Calculated properties

- antifluorite K₂O: TASK calculated band gap 4.40 eV
- ZrTa₂ [I4/mmm]: DFT-PBE calculated band gap 0.00 eV
- HfTi₃O₈ [Cm], +2.4% equibiaxial strain in (010): HSEsol calculated band gap 4.38 eV
- MgTi₂P₂O₁₀ [P2₁/c], under +1.5% shear between [010] and [100]: DFT-PBEsol calculated band gap 3.24 eV; vs measured: unstrained MgTi2P2O10 (P21/c): band gap 3.37 eV (powder, diffuse reflectance)
- ZrSSe [P3m1]: DFT-r2SCAN calculated band gap 0.93 eV; vs measured: ZrSSe (alloy, P-3m1): band gap 1.32 eV (optical absorption)
- FeLa₂BiO₆ [R-3], -1.6% uniaxial deformation along [1-100]: DFT-PBEsol calculated band gap 0.00 eV
- Ta5NbRu6 [C2/m]: rSCAN calculated band gap 0.00 eV
- Pb₃ZrSn₂O₉ [Cm], keeping the Pb₃ZrTi₂O₉ lattice: DFT-PBEsol calculated band gap 2.49 eV
- CoPt₂NiV₄ [Pm]: DFT (LDA) calculated band gap 0.00 eV
- CuAu-ordered GaInP₂, under 1.5 GPa: PBEsol+D3 calculated band gap 1.00 eV; vs measured: GaInP2 (phase not stated) at ambient pressure: band gap 1.86 eV (lattice-matched to GaAs; varies with ordering)
- 4H-GeC, -1% equibiaxial strain in (0001): GW (G0W0@PBE) calculated band gap 2.79 eV
- MoSeS [P-3m1], +1.6% equibiaxial strain in (0001): LDA (VWN) calculated band gap 0.27 eV; vs measured: MoSeS (P3m1): optical gap 1.78 eV (film, 1 layer, 0 K, photoluminescence of the neutral exciton)
- WO3 [Pm-3m], +1% biaxial strain in the (001) plane, other dimensions held: DFT-PBEsol calculated band gap 0.49 eV; vs measured: unstrained WO3 (P21/c): band gap 2.8 eV (approximate)
- Au₂CuIn [Pmmm]: rev-vdW-DF2 calculated band gap 0.00 eV
- HfZrSi₂O₈ [C222]: DFT-PBEsol calculated band gap 3.53 eV
- LiAlO₂ [P6₃/mmc]: HSE06@PBE calculated band gap 5.44 eV